Computed values

| Compound | Space group | Case | Method | Remark | Result | measured |
|---|---|---|---|---|---|---|
| BaSrTi2O6 | Amm2 | - | SevenNet-l3i5 (machine-learned potential) | - | volume 12.9 A^3/atom | - |
| ordered NaTa$_{0.5}$Nb$_{0.5}$O$_3$ | Pm | - | BLYP | - | calculated VBM–CBM gap 2.03 eV | - |
| Ba$_2$TiSnO$_6$ | Fm-3m | (001) in-plane biaxial strain of +2.4% | DFT (PBEsol) | - | volume 13.7 A^3/atom | - |
| WSSe | P-6m2 | -2% biaxial strain in the (0001) plane | vdW-DF-cx | - | volume 18.4 A^3/atom | - |
| PbMg$_3$Se$_2$Te$_2$ | Cm | - | MACE-MPA-0 (machine-learned potential) | - | compression modulus 30 GPa | - |
| Ga$_3$Ge | C2/m | - | DFT (r2SCAN) | - | calculated VBM–CBM gap 0.00 eV | - |
| ordered SrZr$_{0.5}$Ti$_{0.5}$O$_3$ | Amm2 | external pressure of 4 GPa | SevenNet-l3i5+D3(BJ) (machine-learned potential) | - | volume 13.2 A^3/atom | - |
| Hf2ZrTi2N5 | Cm | -1.2% biaxial strain in the (010) plane | rev-vdW-DF2 | - | density of states N(E) averaged over approximately E$_F$ ± 0.2 eV 0.391 states/eV per atom | - |
| ScInO3 | R3c | - | RPBE | - | volume 13.0 A^3/atom | - |
| HfGeO$_4$ | Cmmm | - | GW (G0W0@LDA) | - | calculated VBM–CBM gap 3.58 eV | - |
| Sn$_3$ZnO$_4$ | Amm2 | - | DFT (PBE) | - | calculated VBM–CBM gap 0.74 eV | - |
| Zr$_2$VRu$_3$Si$_3$ | Amm2 | [001] axis strained uniaxially by +1.5% | DFT (PBEsol) | - | lattice parameter a 3.601 angstrom; lattice parameter b 11.09 angstrom; c-axis lattice parameter 6.720 angstrom; calculated density 7.682 g/cm³; nearest-neighbor distance averaged over all atoms 2.513 angstrom; min. Si–1NN distance 2.372 angstrom | - |
| ordered WS$_{0.75}$Se$_{1.25}$ | P3m1 | (0001) in-plane biaxial strain of +2% | PBE+D3(BJ) | - | hole effective mass m$_h$* harmonically averaged over directions 0.807 mₑ; strain energy per atom 11.45 meV per atom; average in-plane stress (σ$_{xx}$ + σ$_{yy}$)/2 (tensile > 0) 4.790 GPa | - |
| SmCo2Al3 | P6/mmm | - | DFT (PBEsol) | - | volume 15.8 A^3/atom | - |
| LaRhSn$_3$ | I4mm | - | PET-OMat-S (machine-learned potential) | - | volume 25.6 A^3/atom | - |
| CoNi2Sn6 | I4/mmm | - | PET-OMat-S (machine-learned potential) | without LO-TO splitting | ω$_{max}$(Γ) 184 cm^-1 | - |
| ordered In$_{0.6}$Ga$_{0.2}$Al$_{0.2}$N | R3m | - | DFT-LDA | - | average electron effective mass 0.08 mₑ | - |
| SnO | - | sheet, +4% uniaxial strain in its plane, at right angles to a shortest lattice vector | DFT (PBEsol) | - | average electron effective mass 0.43 mₑ | - |
| ordered Mg$_{0.5}$Hg$_{0.5}$Se | P-4m2 | - | DFT-LDA | - | arithmetic mean of the Voigt and Reuss shear moduli 14.91 GPa; polycrystalline Young's modulus (Hill) 40.92 GPa; stiffness matrix element C11 81.07 GPa; stiffness matrix element C12 35.79 GPa; stiffness matrix element C13 47.22 GPa | - |
| Mg3Zn5O8 | P3m1 | P3m1 order with 38% unlike pairs | DFT (r2SCAN) | doubtful: it includes the strain energy of another functional's geometry | E$_f$ -2.14 eV/atom | - |
| MnAlF$_5$ | Cmcm | - | PBE+U | - | largest on-site spin moment 4.690 μ_B | MnAlF5 (phase not stated): ordered moment 4.05 μB (for Mn, 1.2 K) |
| Zn$_3$SeTe$_2$ | P3m1 | (0001) in-plane biaxial strain of -2% | Stillinger-Weber (force field) | - | volume 25.9 A^3/atom | - |
| ScInAl$_2$O$_6$ | P-3m1 | - | DFT (PBEsol) | without LO-TO splitting | ω$_{max}$(Γ) 773 cm^-1 | - |
| graphite (C) | P6$_3$/mmc | (0001) in-plane biaxial strain of -0.8% | rev-vdW-DF2 | - | volume 8.6 A^3/atom | unstrained C (P63/mmc): volume 8.82 Å³/atom (diffraction) |
| VMoSe3S | P3m1 | at 3 GPa | hybrid DFT (HSE06) | - | largest on-site spin moment 1.090 μ_B | - |
| ordered Hf$_{0.25}$Ti$_{0.25}$Zr$_{0.5}$S$_2$ | C222 | - | DFT (PBE) | - | E$_f$ -1.36 eV/atom | - |
| L12 TiPd$_3$ | Pm-3m | - | SevenNet-l3i5 (machine-learned potential) | - | compression modulus 171 GPa | - |
| TaMo$_3$N$_4$ | P-3m1 | - | DFT (r2SCAN) | - | density of states N(E) averaged over approximately E$_F$ ± 0.2 eV 0.353 states/eV per atom | - |
| Na$_4$TeO$_5$ | P-1 | external pressure of 8 GPa | DFT (PBE) | doubtful | hole effective mass m$_h$* harmonically averaged over directions 6.189 mₑ | - |
| PbSi3 | P-3m1 | - | DFT (PBE) | - | volume 24.9 A^3/atom | - |
| NbAs | P-6m2 | - | rSCAN | - | density of states N(E) averaged over approximately E$_F$ ± 0.2 eV 0.189 states/eV per atom | - |
| ordered Al$_{1.5}$In$_{0.5}$NAs | P3m1 | P3m1 ordering, 6% unlike pairs | DFT (PBE) | - | volume 17.7 A^3/atom | - |